Computed values

Crystal  Symmetry  Method  Remark  Calculated band gap [eV]  observed
cubic Mg$_{6}$BiSbN$_{2}$  Fm-3m  HSE06  -  1.37  -
tetragonal zinc beryllium sulfide Zn$_{3}$BeS$_{4}$  P-4m2  HSE06  -  3.88  -
monoclinic SbClF$_{6}$  C2/m  HSE06  -  4.15  -
tetragonal Zn$_{3}$Se$_{2}$Cl$_{2}$  P-4m2  DD-RSH-CAM with spin-orbit coupling  -  4.32  -
orthorhombic potassium vanadium oxide K$_{3}$VO$_{4}$  Pnma  HSE06  -  5.72  -
trigonal lithium iron rhodium silicide LiFeRhSi$_{3}$  P-3m1  r²SCAN  -  0.00  -
monoclinic Be$_{2}$SiS$_{4}$  P2$_{1}$  HSE06  -  3.53  -
monoclinic Ge$_{5}$S$_{6}$  C2/m  HSE06  -  1.38  -
trigonal GaPHI  P3m1  HSE06  -  1.36  -
monoclinic Li$_{5}$SbO$_{5}$  C2/m  HSE06  -  4.92  -
orthorhombic GaSiAs  P2$_{1}$2$_{1}$2$_{1}$  r2SCANh  -  0.88  -
MgGa2Se2S2  R-3m  r2SCAN+rVV10  -  1.82  -
rhombohedral hafnium tin sulfide HfSn$_{3}$S$_{6}$  R3m  r2SCAN+rVV10  -  0.00  -
ScZn2  P63/mmc  PBEsol  -  0.00  -
monoclinic AgCuHgZnBr$_{6}$  C2  r2SCAN+rVV10  -  0.87  -
Pb3As4O9  R3  HSE06  -  3.89  -
tetragonal RuPt intermetallic  P4/nmm  r²SCAN  -  0.00  -
cubic Cs$_{4}$Pb$_{3}$Sn intermetallic  P-43n  r2SCANh  -  1.49  -
Cs2Mo4O13  R3  r2SCAN+U  -  3.36  -
MnP-type PtGe  -  r²SCAN  -  0.00  band gap 0 eV (a metal, no gap)
CaMgSnO4  P21/c  r²SCAN  -  3.52  -
delafossite CuRhO2  R-3m  HSE06  -  2.27  optical gap 1.9 eV (roughly, at an unstated temperature, by diffuse reflectance, on a powder)
orthorhombic samarium scandium oxide SmScO$_{3}$  Pnma  HSE06  4f levels left out  6.23  SmScO3 (Pnma): band gap 5.55 eV (film, ellipsometry)
rhombohedral K$_{6}$CdTl$_{6}$Pb$_{6}$ intermetallic  R-3  HSE06  -  0.41  -
tetragonal La$_{3}$Ge$_{6}$N$_{11}$  P4bm  HSE06  -  4.25  -
tetragonal BeAlBS$_{4}$  I-4  HSE06  -  3.66  -
tetragonal lead tin selenide PbSnSe$_{4}$  P4$_{1}$22  HSE06  -  0.36  -
monoclinic thallium titanium oxide Tl$_{6}$Ti$_{2}$O$_{7}$  C2/m  G0W0 with spin-orbit coupling  -  2.27  -
orthorhombic BaPbSi$_{2}$O$_{6}$  Cmcm  r²SCAN  -  4.41  -
tetragonal AgAuInAlTe$_{4}$  I-4  r2SCAN+rVV10  -  0.63  -
orthorhombic Al$_{2}$Si$_{7}$C$_{7}$N$_{2}$  Pmn2$_{1}$  DD-r2SCANH  -  2.71  -
MnGe4Te2  P-3m1  HSE06  -  0.00  -